| Crystal | Space group | System | Functional | Theoretical band gap [eV] | observed |
|---|---|---|---|---|---|
| ordered GaAs0.4Sb0.6 | R3m | +1.5% uniaxial strain along [0001] | GGA-PBE | 0.00 | - |
| Ti3Mo3C2O4 | P-3m1 | on the lattice of Ti3Mo3C2N4 | vdW-DF-C09 | 0.00 | - |
| Sc2GaN3 (scandium gallium nitride) | Immm | +1.2% uniaxial strain along [100] | r²SCAN | 1.27 | - |
| Ge2O3H2 | R-3 | - | HSE06@PBE | 6.05 | - |
| MoSSe | - | free-standing 2D crystal, +6% biaxial strain in its plane | HSE06@PBE | 0.89 | - |
| InGa3Sb3As | Amm2 | - | GGA-PBEsol | 0.00 | - |
| zinc blende InP | F-43m | - | HSE | 1.21 | band gap 1.34 eV (zincblende, 300 K, direct) |
| ordered Ge0.125Si0.875 | I-42m | - | GGA-PBEsol | 0.38 | - |
| TlGaBi2 intermetallic | P4/mmm | on the lattice of TlInBi2 | rSCAN | 0.00 | - |
| wurtzite GaP | P63mc | -0.75% biaxial strain in the (0001) plane | GW (G₀W₀@PBE) | 2.09 | GaP (P63mc): band gap 2.19 eV (nanostructure, film, 10 K, photoluminescence excitation) |
| PbFe2ZrO6 (lead iron zirconium oxide) | R3 | +2% uniaxial strain along [0001] | r²SCAN | 1.51 | - |
| WTiCN | P-3m1 | +1.5% biaxial strain in the (0001) plane | WC | 0.00 | - |
| La3YN (lanthanum yttrium nitride) | Pm-3m | - | GGA-PBEsol | 0.00 | - |
| Ni2P2S3Se3 | R3 | - | rev-vdW-DF2 | 0.31 | - |
| CaSrSn2O6 (calcium strontium tin oxide) | P4/mmm | - | PW91 | 1.32 | - |
| Ti3NbC4 (titanium niobium carbide) | P-43m | +2% uniaxial strain along [110] | revPBE | 0.00 | - |